At the r2SCAN+rVV10 level, trigonal SnPt2SSe5 [P3m1] shows a calculated Eg^dir of 0.958 eV.
Measurements on CBr4 (C2/c) at ambient pressure find a volume of 31.88 Å³/atom (diffraction). At the PET-OMAD-S+D3(BJ) (machine-learned potential) level, tetrabromomethane phase II (P = 8 GPa) shows a mean atomic volume of 20.1 Å³/atom.
At the DFT-LDA level, orthorhombic WTaSe4 [Cmm2] shows a DOS within ~0.2 eV of EF of 0.503 states/eV per atom.
At the PET-OMat-S (machine-learned potential) level, tetragonal Nb5MnAu4 [P4/mmm] shows an E_f of -0.10 eV atom⁻¹.
According to DFT-LDA, orthorhombic Y3NbO7 [Pnma] has a calculated band gap of 3.02 eV.
According to DFT-LDA, Y3Rh2PtIn3 [P-62m] has a calculated band gap of 0.00 eV.
According to r2SCAN+D3(BJ), monoclinic C4N4O4Ge [P2_1/c] (using the C4N4O4Si cell parameters) has a calculated Eg^dir of 5.756 eV.
At the PET-OMat-S (machine-learned potential) level, CsRbOsCl4Br2 [I-4m2] shows a second-order elastic constant C44 of 6.62 GPa, a Poisson's ratio (Hill) of 0.249, a polycrystalline longitudinal elastic wave velocity vl of 1.980 km s⁻¹, a polycrystalline shear wave velocity of 1.144 km s⁻¹ and an elastic Debye temperature θD of 118.2 K.
At the DFT (PBEsol) level, tetragonal Sc4NbGa3 [I4/mmm] shows an E_f of -0.44 eV atom⁻¹.
At the r2SCAN+rVV10 level, MnN2Se2 [P-3m1] shows a mean atomic volume of 21.4 Å³/atom.
At the r2SCAN+rVV10 level, Ge2Sb4SeTe7 [Pm] shows a minimum first-shell distance around Ge of 2.810 Å and a longest Ge–X distance (X = first-shell neighbor) of 2.815 Å.
At the DFT (PBEsol) level, hexagonal La3TiSb5 [P6_3/mcm] (uniaxial [11-20] strain of -3%) shows a uniaxial stress (+ tensile, − compressive) of -3.226 GPa.